DFT results

Within PBE, Mn2PdCdSb2 in Pm (remark: doubtful: the cells may differ in a second way, such as a distortion that only some of them made, so their differences needn't come from the stated change) is found to have a magnetic moment of 0.03 Bohr magnetons per atom.
Within rSCAN, HfO2 in Pca21 is found to have a calculated lowest direct band-gap energy E$_{dir}$ of 5.166 eV. In experiments on HfO2 (monoclinic, P21/c), the smallest direct gap is 5.61 eV (powder, 300 K, diffuse reflectance).
Within PBEsol, AuNi$_{3}$Sn$_{4}$ in C2/m, monoclinic is found to have a density of states within about 0.2 eV of the Fermi energy of 0.485 states/eV per atom.
Within PBE+U, Li$_{3}$Mn$_{3}$O$_{4}$F$_{4}$ in C2/m, monoclinic is found to have a maximum spin magnetic moment on a single atom of 3.930 μB.
Within PBEsol, a sheet of WReS$_{4}$ is found to have a WF of 4.38 eV.
Within LDA, copper dichloride in Fm$\bar{3}$m, cubic is found to have an average volume per atom of 17.9 Å^3/atom. Measurements on CuCl2 (C2/m) find a volume of 21.92 Å³/atom (diffraction).
Within PBEsol, copper indium selenide in P$\bar{4}$m2, tetragonal (at 1.5 GPa) (remark: doubtful) is found to have a frequency of the lowest Γ-point optical mode (negative values denote imaginary frequencies) of 33.24 cm^-1.
Within PBE, MgCdZnO3 in Cm is found to have a unit-cell edge length a of 12.27 Å, a lattice parameter b of 3.392 Å, a lattice constant c of 8.154 Å, a ρ$_{calc}$ of 5.041 g/cm^3, a mean nearest-neighbour distance of 2.030 Å and an angle β between the conventional lattice vectors a and c of 103.8 °.
Ba$_{2}$TiVO$_{6}$ in P4/mmm, tetragonal was studied in SCAN, where its magnetic moment equals 0.10 Bohr magnetons per atom.
Within SevenNet-l3i5 (machine-learned potential), GaAl$_{2}$SbAs$_{2}$ in I$\bar{4}$m2, tetragonal is found to have a K$_{0}$ of 59 GPa.
Within r²SCAN, Hf$_{2}$Ti$_{3}$CN$_{4}$ in R$\bar{3}$m, rhombohedral is found to have a density of states within about 0.2 eV of the Fermi energy of 0.362 states/eV per atom.
InSn in Cmme (at 1 GPa) was studied in PBEsol, where its calculated VBM–CBM gap equals 0.00 eV. Experiment gives InSn (phase not stated) at ambient pressure a band gap of 0 eV (a metal, no gap).